First-principles data

LDA run on Pb3O4 [Pbam], +4.5% uniaxial strain along [010], other dimensions held finished: energy relative to the unstrained structure = 10.07 meV per atom, uniaxial normal stress (compression negative) = 4.188 GPa
r2SCAN run on aluminium oxide [R3m], (10-10) in-plane biaxial strain of +1.2% finished: cell volume per atom = 9 A^3/atom [lab value: unstrained Al2O3 (R-3c): volume 8.49 Å³/atom (diffraction)]
MS-PBEl run on MgVGe [P4/nmm], at 4 GPa finished: calculated bandgap = 0.0 eV
HSE06 run on CoFe2Ge [P4/mmm], (100) in-plane biaxial strain of +1% finished: net spin moment = 2.0 μB/atom [lab value: unstrained CoFe2Ge (F-43m): saturation moment per atom 1.25 μB (polycrystal, 5 K, SQUID magnetometry at 5 T)]
r2SCAN run on Pt3Ru6NbTa2 [C2/m] (remark: without LO-TO splitting) finished: top zone-centre optical mode = 236 cm-1
r2SCAN run on PbCuAsO4 [P-1], (001) in-plane biaxial strain of -0.75% finished: ε(0) = 13
TM run on Cu4PtSr [P-6m2] finished: ΔH_f = -0.2 eV per atom
r2SCAN run on Pt8Mn [I4/mmm], shear strain of +6.75% between the [100] and [001] directions finished: electronic density of states near the Fermi level (within about 0.2 eV) = 0.969 states/eV per atom, spin polarization near the Fermi level = 14.96 %, maximum site-projected spin moment = 4.100 Bohr magnetons, energy relative to the unstrained structure = 23.52 meV per atom, shearing stress = 7.286 GPa
r2SCAN run on AlMoB4 [P6/mmm], uniaxial [1-100] strain of -1.6% finished: cell volume per atom = 9 A^3/atom
optPBE-vdW run on 4H-zinc(II) sulfide, pressurized to 5 GPa finished: cell volume per atom = 19 A^3/atom [lab value: ZnS (4-layer polytype, P63mc) at ambient pressure: volume 19.81 Å³/atom (diffraction)]
GAM run on Cu2Al2S2TeSe [Cm] finished: directionally averaged hole effective mass (harmonic mean) = 0.365 m_e
PBEsol run on KSeO2Cl [P21/m] finished: ΔH_f = -1.2 eV per atom
PBEsol+SOC run on K3ClBr2 [P-3m1] (remark: without LO-TO splitting) finished: top zone-centre optical mode = 165 cm-1
rev-vdW-DF2 run on GaZn2PdBa [Imm2], pressurized to 2 GPa finished: electronic density of states near the Fermi level (within about 0.2 eV) = 0.499 states/eV per atom
SevenNet-0+D3(BJ) (machine-learned potential) run on PbGa2Br6 [R3], (0001) in-plane biaxial strain of -4.5% finished: cell volume per atom = 31 A^3/atom
vdW-DF3-opt1 run on ZnRu2W [Fm-3m], pressurized to 10 GPa finished: electronic density of states near the Fermi level (within about 0.2 eV) = 0.156 states/eV per atom, avg. Fermi velocity v_F = 5.304 10⁵ m/s